Task: estimate the LDA result for fcc copper (-0.75% biaxial strain in the (001) plane).
Answer: calculated band gap E_g 0.00 eV
As measured, unstrained Cu (Fm-3m) has a band gap of 0 eV (a metal, no gap).

Task: estimate the PET-OMAD-S (machine-learned potential) result for w-aluminum nitride (-2% biaxial strain in the (0001) plane).
Answer: strain energy 12.39 meV per atom and average of the two in-plane principal stresses (tension taken as positive) -9.721 GPa

Task: estimate the LDA result for antifluorite Li2Te [Fm-3m].
Answer: atomic volume 21.6 Å³/atom
As measured, it has a volume of 22.93 Å³/atom (diffraction).

Q: What does GGA-PBEsol give for BeS₂Zn [P3m1] (+1% uniaxial strain along [0001])?
A: The orientationally averaged effective hole mass (harmonic average) is 0.539 m_e, the Hill shear modulus is 44.76 GPa, the Hill Young's modulus E_H is 113.9 GPa, the stiffness matrix element C11 is 141.9 GPa and the stiffness matrix element C12 is 55.76 GPa.

Task: estimate the PET-MAD-S 1.6 (machine-learned potential) result for H₂Li₂Pd [I4/mmm].
Answer: atomic volume 9.8 Å³/atom

Task: estimate the GGA-PBEsol result for rock-salt cadmium oxide.
Answer: atomic volume 12.9 Å³/atom
When it is measured, the volume is 12.95 Å³/atom (diffraction).

Task: estimate the GGA-PBEsol result for CsCl-type InSb [Pm-3m].
Answer: incompressibility 55 GPa
Measurements on InSb (zincblende, F-43m) find a bulk modulus of 47 GPa.

Q: What does r²SCAN give for Ag₂AlCu [I-4m2]?
A: The mean density of states in a window of roughly ±0.2 eV centred on E_F is 0.299 states/eV per atom, the stiffness matrix element C11 is 120.7 GPa, the stiffness matrix element C12 is 136.3 GPa, the stiffness matrix element C13 is 104.3 GPa, the stiffness matrix element C33 is 157.5 GPa and the stiffness matrix element C44 is 54.65 GPa.

Q: What does HSE06@PBE give for O3-NaO₂Rh?
A: The calculated E_g^dir is 3.215 eV.
Measurements on NaO2Rh (R-3m) find a band gap of 1.8 eV (298 K, UV-vis diffuse reflectance).

Q: What does GGA-PBEsol give for MoTa₃ [Fm-3m]?
A: The mean density of states in a window of roughly ±0.4 eV centred on E_F is 1.021 states/eV per atom, the Hill shear modulus is 69.63 GPa, the Hill Young's modulus E_H is 189.4 GPa, the maximum zone-centre vibrational frequency of the computational cell is 202.8 cm⁻¹, the enthalpy of mixing ΔH_mix with respect to pure Im-3m molybdenum and Im-3m tantalum is -68.61 meV per atom and the Poisson's ratio (Hill) is 0.360.

Task: estimate the GGA-PBEsol result for ordered AlP₀.₅Sb₀.₅ [R3m].
Answer: calculated E_g^dir 0.362 eV

Q: What does GGA-PBEsol give for cubic BaCl2 [Fm-3m]?
A: The formation energy per atom is -2.65 eV/atom.
In the lab, BaCl2 (Pnma) shows a formation enthalpy of -205.6 kcal/mol (298 K).